Task: estimate the HSE06+D3 result for C4Cl3CoO4Si (R3) (+0.75% uniaxial strain along [11-20]).
Answer: theoretical lowest direct bandgap 5.438 eV, energy relative to the unstrained structure -0.004 meV per atom and uniaxial stress (tension positive) 0.052 GPa

In experiments on Cu2HgS4Sn (I-42m), a = 5.58, c = 10.86 Å (single crystal, 296 K, single-crystal XRD) and the density is 5.646 g/cm³ (stannite, 300 K, X-ray).
Task: estimate the r2SCAN result for Cu2HgS4Sn (#121).
Answer: unit cell dimension a 5.589 angstrom, lattice parameter c 10.93 angstrom, calculated density 5.590 g/cm3, mean nearest-neighbor separation 2.358 angstrom, min. S–1NN distance 2.308 angstrom and largest S–ligand distance in the first coordination shell 2.573 angstrom

Task: estimate the LDA result for HfSe2Te2Zr (#10) (under uniaxial strain of +3% in the [100] direction).
Answer: atomic volume 26 Å³ per atom

Q: What does PET-OMat-S (machine-learned potential) give for Hf2Mn (#139)?
A: The heat of formation is -0.1 eV/atom.

Q: What does HSE06+D3 give for Br4GaHg (#2) (+4.5% (001) biaxial strain, out-of-plane dimension fixed)?
A: The theoretical VBM–CBM gap is 3.5 eV.

Task: estimate the PBEsol result for CdSSeZn (#25).
Answer: heat of formation -0.6 eV/atom

Q: What does BEEF-vdW give for Sr6FeCoC8 (P-1) (on the lattice of Ba6FeCoC8)?
A: The net magnetic moment μ is 0.0 μB/atom.

Task: estimate the LDA result for Cu4Ge4Y3 (#71) (remark: doubtful: the average over energy may be far from the value at the Fermi level itself, and can even change the other way).
Answer: DOS near E_F (about ±0.4 eV) 0.244 states/eV per atom

Experimentally, unstrained MgSiO3 (enstatite, Pbca) has a band gap of 8.8 eV (300 K, normal-incidence specular reflectance).
Q: What does HSE06 give for akimotoite (magnesium metasilicate) (under uniaxial strain of -1.5% in the [1-100] direction)?
A: The theoretical VBM–CBM gap is 8.3 eV.

Q: What does HSE06 give for Hf3B2N (P-3m1) (+1.2% uniaxial strain along [0001])?
A: The theoretical VBM–CBM gap is 0.0 eV.

Task: estimate the MACE-MPA-0 (machine-learned potential) result for Ge5NbSiTi2 (#5) (pressure: 4 GPa).
Answer: atomic volume 15 Å³ per atom

Task: estimate the r2SCAN result for Nb2O7V2 (#12).
Answer: average nearest-neighbor distance at the 5-coordinate Nb site 1.956 angstrom

Task: estimate the r2SCAN result for Zn2Si2PSb2As (C2) (+4.5% biaxial strain in the (001) plane, other dimensions held).
Answer: energy relative to the unstrained structure 43.51 meV per atom and average in-plane stress (σ_xx + σ_yy)/2 (tensile > 0) 5.938 GPa

Task: estimate the r2SCAN result for CuOScSe (#166).
Answer: heat of formation -2.0 eV/atom

Q: What does r2SCAN give for NiSi4Ta2Ti (#25) (pressure: 1.5 GPa) (remark: doubtful: it relaxed to a cell whose proportions differ from the given one's by over 8%)?
A: The DOS near E_F (about ±0.2 eV) is 0.430 states/eV per atom.

Task: estimate the r2SCAN result for Pd2Pt13 (P-1).
Answer: atomic volume 15 Å³ per atom